Calculated properties

We ran r2SCAN+D4 on Ba$_{4}$Ga$_{4}$SnSe$_{12}$ in P$\bar{4}$2$_{1}$c, #114 and found that its enthalpy of formation is -1.39 eV per atom.
In the lab, LiClO4 (Pnma) shows a formation enthalpy of -380.7 kJ/mol, or -0.6576 eV/atom (298 K). We ran r2SCAN+D3 on LiClO$_{4}$ in Pnma, #62 and found that its enthalpy of formation is -0.69 eV per atom.
When tetragonal CeCu2Si2 in I4/mmm is calculated with r2SCAN, the enthalpy of formation is -0.61 eV per atom.
In experiments on Co2VGa (Fm-3m), the formation enthalpy is -113 kJ/mol (at 298 K, by direct synthesis calorimetry). We ran r2SCAN+D3 on Heusler Co$_{2}$VGa and found that its enthalpy of formation is -0.34 eV per atom.
When CuHg(SeO3)2 in P21/c is calculated with HSE06, the enthalpy of formation is -0.69 eV per atom.
We ran vdW-DF3-opt2 on YB$_{6}$ in Pm$\bar{3}$m, #221 and found that its enthalpy of formation is -0.41 eV per atom.
Measurements on BaO (Fm-3m) find a formation enthalpy of -548 kJ/mol, or -2.84 eV/atom (quoted experimental value). When rock-salt BaO is calculated with rev-vdW-DF2, the enthalpy of formation is -2.73 eV per atom.
In the lab, UN (Fm-3m) shows a formation enthalpy of -294.8 kJ/mol (NaCl type, 298 K). We ran vdW-DF2 on rock-salt UN and found that its enthalpy of formation is -1.55 eV per atom.